Within r²SCAN+rVV10, Sr5Pt2Ag2Sb4Cl2 (R-3m) is found to have a bulk modulus of 54 GPa.
Within r²SCAN, Ni6RhO8 (Fm-3m) is found to have a net magnetic moment μ of 0.07 Bohr magnetons per atom.
The neutral C vacancy in Nb4AlC2 (P6_3/mmc) was studied in r²SCAN, where its net moment change per monovacancy (ΔM_vac) equals 0.00 μ_B.
MgPt (P6_3/mmc) was studied in r²SCAN, where its formation energy per atom equals -0.75 eV atom⁻¹. When MgPt (P213) is measured, the formation enthalpy is -157 kJ/mol (give or take 0.022, at 298 K, by solution calorimetry).
Within r²SCAN, ZnS2 (Pa-3) is found to have a density of 4.09 g/cm³, an E_hull (compound itself excluded from the hull) of 145 meV/atom and an E_coh of 2.97 eV atom⁻¹.
The (0001) surface of Cs2Ba2Zn3P4 (P-3m1) was studied in r²SCAN (remark: may be polar), where its surface energy γ equals 0.72 J m-2.
MgMoN2 (R3m) was studied in r²SCAN, where its V/N equals 9.7 A^3/atom. Experiment gives MgMoN2 (P63/mmc) a volume of 9.68 Å³/atom (298 K, diffraction).
Within r²SCAN+rVV10, Ti4S5(0001) (P6_3/mmc) is found to have a surface energy γ of 0.22 J m-2.
Within r²SCAN, YCuF4(103) (I4_1/a) (remark: perhaps lowered by a distortion) is found to have a surface energy γ of 0.40 J m-2.
Within r²SCAN+rVV10, CuHg2GaTe4 (I-42m) is found to have a bulk modulus of 49 GPa.
Cs4Rb10Si4Te3F24 (R-3m) was studied in HSE06, where its calculated minimum direct band gap equals 3.18 eV and its calculated energy gap including spin-orbit interaction equals 2.80 eV.
Within r²SCAN, Zn2Ge3O8 (Cc) is found to have a density of 6.01 g/cm³, an E_hull (compound itself excluded from the hull) of 53 meV/atom and an E_coh of 4.60 eV atom⁻¹. In experiments on Zn2Ge3O8 (ordered spinel, P4332), the density is 5.72 g/cm³ (X-ray density).